Computed values

[r2SCAN meta-GGA] rhombohedral CuBiS2 (copper bismuth sulfide) [R-3m, no. 166]: mean atomic volume = 27.2 Å³/atom; vs measured: CuBiS2 (Pnma): volume = 21.85 Å³/atom (diffraction)